Computed values

orthorhombic GeSi2O6 (C222) by PBE → theoretical density 2.785 g/cm^3, mean nearest-neighbour distance 1.637 angstrom, lattice parameter along the a axis 5.168 angstrom, lattice parameter b 9.104 angstrom, lattice constant c 5.698 angstrom
L12 Fe3Pt (Pm-3m), ε_biax = +2% in the (001) plane, all other strains zero by PBE (remark: without LO-TO splitting) → top zone-centre optical mode 250 1/cm
trigonal NbWMo (P3m1), -1% (0001) biaxial strain by SCAN → average electron speed at the Fermi level 7.910 10⁵ m/s, E_strained − E_unstrained 3.091 meV per atom, mean in-plane stress σ_∥ (positive = tensile) -3.005 GPa
NiFe (R-3m), +0.5% biaxial strain in the (0001) plane by EAM (force field) → average volume per atom 10.7 Å3/atom; vs expt.: unstrained NiFe (P4/mmm): volume = 11.49 Å³/atom (diffraction)
PbGeTi2O6 (P4/mmm), on the lattice of PbGeHf2O6 by PBEsol → mean nearest-neighbour distance 2.193 angstrom, average nearest-neighbor distance at the 6-coordinate Ti site 2.045 angstrom
alpha-aluminium sulphide, +1% (0001) biaxial strain by PBE → average volume per atom 22.3 Å3/atom
hexagonal TiCo6Ge3Si3 (P-6m2) by PET-OMat-S (machine-learned potential) → elastic constant C44 103.5 GPa, ν_VRH 0.243, longitudinal wave speed c_L in a polycrystal 6.799 km s⁻¹, isotropic aggregate V_S 3.960 km s⁻¹, Debye temperature (elastic) 566.1 K
CdTiSb2 (P3m1) by SCAN → average electron speed at the Fermi level 2.222 10⁵ m/s